Co3GaGe2 in P6/mmm by PBEsol => speed of sound (shear waves, polycrystal) 3.396 km/s, Debye characteristic temperature from elastic data 473.5 K
SnEu₂SeTe₂ in Immm by PET-OMat-S (machine-learned potential) => average volume per atom 33.0 Å³/atom
PbGe₂Si₅ in Pmm2, at 4 GPa by r²SCAN (remark: doubtful) => imaginary refractive index (589 nm) 0.530
Pt₄VSi₅ in P3m1, +0.8% biaxial strain in the (0001) plane by r²SCAN => near-Fermi-level density of states (DOS, window half-width ≈ 0.2 eV) 0.330 states/eV per atom, ΔE vs. the undeformed cell 1.940 meV per atom, average in-plane stress (tensile positive) 2.462 GPa
thortveitite-type indium germanate by r²SCAN => mh* (harmonic average over directions) 1.361 m_e
Na3Ca3Sb2Bi in P-62m, on the lattice of Na3Sr3Sb2Bi by HSE06 => calculated band gap Eg 0.87 eV
In₂Te in Cmcm by HSE06 => calculated band gap Eg 0.00 eV
LiVS₂ (lithium vanadium disulfide) in C2/m by PBEsol => near-Fermi-level density of states (DOS, window half-width ≈ 0.4 eV) 0.555 states/eV per atom, maximum local spin moment 0.915 μB
Al₃ScN₄ in P-43m by SG4 => average volume per atom 11.3 Å³/atom
GaLi₃H₆ in C2/m by MS2 => calculated band gap Eg 1.56 eV
Ir2Ni2Cu2AlGa5 in I4mm, at 4 GPa by r²SCAN => ΔV/V -2.140 %
VTiO₄ in I4₁md, +2% uniaxial strain along [100] by AM05 => net magnetic moment μ 0.17 μB per atom
Ir₅Ca in P6/mmm, on the lattice of CaCo5 by LDA (VWN) => near-Fermi-level density of states (DOS, window half-width ≈ 0.2 eV) 0.998 states/eV per atom
Ga₃Zn₃Cd₂ in R32, +1% biaxial strain in the (0001) plane by r²SCAN => unit-cell edge length a 7.300 Å, lattice parameter c 9.292 Å, D_calc 7.320 g/cm^3, average nearest-neighbor distance ⟨dNN⟩ 2.688 Å, smallest first-neighbour distance of gallium 2.617 Å, first-shell Ga bond distance (max.) 3.291 Å
MoNb₃As₆ in Cm, at 3 GPa by r²SCAN => unit-cell edge length a 13.52 Å, b 3.312 Å, lattice parameter c 9.836 Å, D_calc 7.492 g/cm^3, average nearest-neighbor distance ⟨dNN⟩ 2.541 Å, smallest first-neighbour distance of niobium 2.547 Å
TaNb5N6 in R3 by PET-OMat-S (machine-learned potential) (remark: without LO-TO splitting) => highest-frequency Γ mode without LO–TO splitting 651 cm⁻¹
Cd₆SSe₂Te₃ in C2/m by PET-MAD-S 1.6 (machine-learned potential) => lowest ω_opt(Γ) (< 0 if imaginary) 32.25 cm⁻¹
W3MoGe2Si6 in Pm, +3% uniaxial strain along [010] by r²SCAN => average volume per atom 14.1 Å³/atom
Ir3Ni3Ge2Si2 in Cm by r²SCAN => near-Fermi-level density of states (DOS, window half-width ≈ 0.2 eV) 0.560 states/eV per atom
CrCuTe₂ in Cm by r²SCAN (remark: not the ground state) => near-Fermi-level density of states (DOS, window half-width ≈ 0.4 eV) 0.292 states/eV per atom, maximum local spin moment 3.328 μB
Pb₂Al₆Mn in P-62m by r²SCAN => near-Fermi-level density of states (DOS, window half-width ≈ 0.2 eV) 0.343 states/eV per atom, electron spin polarization in an energy window around EF -24.25 %, maximum local spin moment 1.511 μB
SnNa₂Cl₄ in Cmmm by PBEsol => calculated Eg^dir 3.072 eV
C18H12 in C2/c, at 1.5 GPa by rVV10 => calculated band gap Eg 2.13 eV [observed: C18H12 (C2/c) at ambient pressure: optical gap = 3.3 eV (20 K, transmission EELS)]
TaV7 in I4/mmm by HSE06 => average volume per atom 13.7 Å³/atom
NbSrNO₂ in I4/mcm by MS2 => calculated band gap Eg 0.53 eV [observed: band gap = 1.8 eV (perovskite, powder, UV-vis diffuse reflectance spectroscopy)]
KZnInCl6 in P312 by HSE06 => calculated Eg^dir 5.256 eV, mh* (harmonic average over directions) 1.972 m_e
Al2Ga2PAs3 in F-43m by r²SCAN => D_calc 4.204 g/cm^3, average nearest-neighbor distance ⟨dNN⟩ 2.411 Å, unit-cell edge length a 11.24 Å, average of the 4 shortest interatomic distances from the Al site 2.430 Å
IrMo₄Ti₅ in P4/mmm by LDA => near-Fermi-level density of states (DOS, window half-width ≈ 0.2 eV) 1.230 states/eV per atom
K2FeSe2 in Ibam by r²SCAN => formation enthalpy -1.06 eV per atom
Al₃Zr₂ in Fdd2, -1% biaxial strain in the (001) plane by MS-B86bl => near-Fermi-level density of states (DOS, window half-width ≈ 0.2 eV) 0.528 states/eV per atom, ΔE vs. the undeformed cell 2.765 meV per atom, average in-plane stress (tensile positive) -2.438 GPa
Pt₆IrMn in I4/mmm, +2.4% biaxial strain in the (001) plane, other dimensions held by HSE06 => near-Fermi-level density of states (DOS, window half-width ≈ 0.4 eV) 0.679 states/eV per atom, electron spin polarization in an energy window around EF -3.59 %, maximum local spin moment 4.551 μB
AuScTe₂ in R-3m by SG4 => average volume per atom 25.1 Å³/atom